First-principles data

Compound, Space group, Case, Theory, Remark, Result, measured
SiGe3, P-4m2, -, SevenNet-l3i5 (machine-learned potential), -, bulk modulus 72 GPa, -
Ni2In2Bi, "P3m1, #156", -, PET-OMat-S (machine-learned potential), -, formation energy -0.01 eV/atom, -
NiPdRh4S8, F-43m, at 3 GPa, DFT (PBEsol), -, density of states within about 0.4 eV of the Fermi level 0.594 states/eV per atom, -
AlB2-type ZrB2, "P6/mmm, #191", +3.6% axial strain in the [11-20] direction, PET-OMat-S (machine-learned potential), -, volume 10.6 Å³/atom, unstrained ZrB2 (P6/mmm): volume = 10.18 Å³/atom (diffraction)
ordered Mo0.5W0.5S2, "P-6m2, #187", -1% (0001) biaxial strain, PET-MAD-S 1.6+D3(BJ) (machine-learned potential), -, "energy relative to the unstrained cell 3.611 meV/atom; mean in-plane stress, positive in tension -3.262 GPa", -
CoNiTi2O6, "R3, #146", -, DFT (PBE), -, lattice constant a 5.076 Å; lattice constant c 13.89 Å; density 4.972 g/cm³; mean distance to the nearest neighbour 1.919 Å; shortest distance from Ni to its first shell of neighbours 2.060 Å; longest distance from Ni to its first shell of neighbours 2.101 Å, -
Na3Bi, Fm-3m, -, RPBE, -, volume 30.0 Å³/atom, -
ScBi2GaO6, "R-3, #148", -, DFT (PBEsol), without LO-TO splitting, highest zone-center phonon 666 cm-1, -
Li4Ti2SiGeO10, P-4m2, +3.6% biaxial strain in the (001) plane, DFT (PBEsol), -, volume 10.5 Å³/atom, -
Ba2SnTaO6, "P4/mmm, #123", -, DFT (PBE), -, volume 15.0 Å³/atom, -
InGaAsBi, "Cm, #8", -, DFT (PBEsol), -, mean distance from the Bi site to its 4 nearest neighbours 2.800 Å, -
NbTi3C2Si2, Pmm2, -, DFT (PBEsol), -, volume 13.5 Å³/atom, -
Ba3HfZr2O9, "Cmmm, #65", applied [100]–[001] shear of +3.6%, DFT (PBEsol), -, energy relative to the unstrained cell 5.243 meV/atom; shear stress 3.202 GPa, -
ordered Mg0.5Zn0.5S0.5Se0.5, "P3m1, #156", +2.4% (0001) biaxial strain, HSE06@PBE, -, calculated band gap 2.94 eV, -
TiTa2WAl8, "Imm2, #44", -, PET-OMAD-S (machine-learned potential), -, bulk modulus 131 GPa, -
rock salt InN, -, -, LAK, without LO-TO splitting, highest zone-center phonon 255 cm-1, "InN (F-43m): highest zone-centre phonon = 457 cm⁻¹ (film, Raman scattering)"
TaMo2ReS8, "Imm2, #44", -, PBE+D3(BJ), -, formation energy -1.01 eV/atom, -
alpha-LiH2N, "I-4, #82", -, HSE06@PBE, -, calculated band gap 4.85 eV, -
ordered Ir2Si0.5Ge0.5, "P-6m2, #187", -, DFT (PBE), -, density of states within about 0.2 eV of the Fermi level 0.487 states/eV per atom, -
zinc-blende InP, F-43m, -, PBEsol+D3(BJ), doubtful, static dielectric constant 14.1, static permittivity = 12.37 (table mostly at 300 K)
ordered Si0.5Ge0.5, "P-6m2, #187", +1.6% (10-10) biaxial strain, Tersoff (force field), -, lowest optical phonon at the zone centre (negative if imaginary) 84.15 cm⁻¹, -
ZrMo2IrSi4, "Pm, #6", -, DFT (PBEsol), -, density 8.317 g/cm³; mean distance to the nearest neighbour 2.482 Å; lattice constant a 4.913 Å; lattice constant b 3.976 Å; lattice constant c 6.016 Å; β of the conventional cell 93.12 °, -
Zr2Ag, "I4/mmm, #139", -, DFT (PBE), -, volume 21.5 Å³/atom, volume = 21.08 Å³/atom (diffraction)
GaAl2AsSb2, Imm2, -, DFT (PBEsol), -, lowest optical phonon at the zone centre (negative if imaginary) 60.75 cm⁻¹, -